{"compound": "wurtzite GaN", "method": "GW (G₀W₀@PBE)", "theoretical electronic band gap [eV]": 3.12, "expt.": "band gap = 3.4 eV (wurtzite, at Γ)"}
{"compound": "beta-CoAl", "method": "GGA-PBEsol", "cell length a [angstrom]": 2.823, "D_calc [g/cm³]": 6.344, "avg. NN distance rNN [angstrom]": 2.444, "average bond length from Co to its 8 closest atoms [angstrom]": 2.444, "expt.": "a = 2.862 Å (CsCl type), density = 6.14 g/cm³ (B2, from lattice parameters)"}
{"compound": "CsCl-type LuAu", "system": "+3% biaxial (001) strain at constant perpendicular cell length", "method": "GGA-PBEsol", "DOS within ~0.2 eV of EF [states/eV per atom]": 0.495, "mean magnitude of the group velocity on the Fermi surface [10⁵ m/s]": 7.020, "Drude plasma energy ħω_p averaged over directions [eV]": 5.755, "ab-plane unscreened plasma frequency [eV]": 5.837, "c-axis Drude plasma frequency [eV]": 5.588, "directionally averaged resistivity–mean free path product [10⁻¹⁶ Ω m²]": 11.63}
{"compound": "rutile MgF2", "space_group": "P42/mnm", "system": "+2% uniaxial strain along [001]", "method": "PBE+D3(BJ)", "mean atomic volume [Å³/atom]": 11.1, "expt.": "unstrained MgF2 (P42/mnm): volume = 10.73 Å³/atom (diffraction)"}
{"compound": "rutile ZnF2", "space_group": "P42/mnm", "method": "GGA-PBEsol", "theoretical direct gap Eg,dir [eV]": 3.354, "expt.": "band gap = 7.0 eV"}
{"compound": "Ti4Mo2CN", "space_group": "P-3m1", "method": "SevenNet-0 (machine-learned potential)", "remark": "doubtful: it relaxed to a cell whose proportions differ from the given one's by over 8%", "bulk elastic modulus [GPa]": 207}
{"compound": "zinc-blende BP", "space_group": "F-43m", "system": "+0.75% (110) biaxial strain", "method": "r²SCAN", "directionally averaged hole effective mass (harmonic mean) [m_e]": 0.267, "elastic strain energy [meV/atom]": 1.728, "average in-plane stress (tensile positive) [GPa]": 3.310}
{"compound": "cubic HgF2", "method": "SCAN", "mean atomic volume [Å³/atom]": 14.2, "expt.": "volume = 14.17 Å³/atom (diffraction)"}
{"compound": "4H-Ag", "system": "pressure: 7.5 GPa", "method": "GGA-PBEsol", "ΔV/V0 [%]": -5.314}
{"compound": "ZrAg2Zn", "space_group": "Fm-3m", "method": "LDA", "bulk elastic modulus [GPa]": 139}
{"compound": "TiZrC2", "space_group": "I41/amd", "method": "GGA-PBEsol", "wavenumber of the lowest-lying optical phonon at the Brillouin zone centre (negative if imaginary) [cm⁻¹]": 228.3, "basal-plane resistivity due to electron-phonon scattering at 300 K [uOhm cm]": 21.18, "c-axis ρe-ph at 300 K [uOhm cm]": 18.00, "λep": 0.220, "conduction-electron mean free path at 300 K [nm]": 16.46}
{"compound": "hcp Zn", "system": "+4.5% (11-20) biaxial strain", "method": "GGA-PBEsol", "remark": "doubtful", "elastic strain energy [meV/atom]": 30.47}
{"compound": "MoCoRhCu", "space_group": "I-4m2", "method": "PET-OMat-S (machine-learned potential)", "E_form [eV per atom]": 0.08}
{"compound": "B1 HfN", "system": "uniaxial [001] strain of +3%", "method": "GGA-PBEsol", "DOS within ~0.2 eV of EF [states/eV per atom]": 0.310, "mean magnitude of the group velocity on the Fermi surface [10⁵ m/s]": 10.58, "Drude plasma energy ħω_p averaged over directions [eV]": 9.159, "ab-plane unscreened plasma frequency [eV]": 9.279, "c-axis Drude plasma frequency [eV]": 8.912, "directionally averaged resistivity–mean free path product [10⁻¹⁶ Ω m²]": 6.620, "expt.": "HfN (Fm-3m): plasma energy = 8.09 eV (film, 295 K, Drude-Lorentz fit to published optical spectra)"}
{"compound": "BN", "space_group": "Fmm2", "method": "GW (G₀W₀@PBE)", "theoretical direct gap Eg,dir [eV]": 6.238, "expt.": "BN (hexagonal (h-BN), P63/mmc): smallest direct gap = 6.45 eV (film, doped, 300 K, photocurrent excitation spectroscopy)"}
{"compound": "hcp Lu", "method": "GGA-PBEsol", "Debye temperature (elastic) [K]": 199.8, "expt.": "Debye temperature = 166 K (approximate value)"}